First-principles data

Task: estimate the r2SCAN+rVV10 result for rubidium tetrafluoroaluminate (RbAlF4) (I4/mcm).
Answer: computed E_g (direct) 8.09 eV

Task: estimate the mBJ result for Bi3LaBa3 (R3c).
Answer: computed minimum direct gap minus fundamental gap with the modified Becke–Johnson potential 0.00 eV

Task: estimate the PBE+U result for MnBeO2 (I-42d).
Answer: formation energy per atom -2.44 eV/atom

Task: estimate the r²SCAN result for CaIr4Zn2Ge2 (Immm).
Answer: shear modulus of elasticity 58 GPa and elastic modulus 157 GPa

Task: estimate the r²SCAN result for Ga6Sr2Li11 (R-3m).
Answer: total magnetic moment per atom 0.09 μ_B/atom

Task: estimate the GGA-PBEsol result for β-rhenium dioxide.
Answer: atomic volume 10.3 Å^3/atom
Experiment gives ReO2 (Pbcn) a volume of 10.41 Å³/atom (diffraction).

Q: What does r²SCAN give for Fe2CdS4 (Pc)?
A: The formation energy per atom is -0.58 eV/atom.

Task: estimate the HSEsol result for Cu2BH3S4 (P1).
Answer: total magnetic moment per atom 0.00 μ_B/atom

Q: What does r²SCAN give for TcOsO4 (P21)?
A: The atomic volume is 10.7 Å^3/atom.

Task: estimate the r²SCAN result for MnYB4 (Pbam).
Answer: maximum on-site magnetic moment 2.22 μB, magnetic polarization J 0.00 T, modulus of the electron spin polarization P(E_F) 0.0 % and E(lowest non-FM order) − E(FM) -18 meV per magnetic atom

Task: estimate the r2SCAN+rVV10 result for Sn2(BF4)F3 (C2/m) (species: BF3, start: crystal) (remark: the crystal is unstable).
Answer: mean energy to give off all its BF3 as a solid 0.56 eV per formula unit

Q: What does GGA-PBE give for PdDyGe2 (Immm)?
A: The formation energy per atom is -0.76 eV/atom.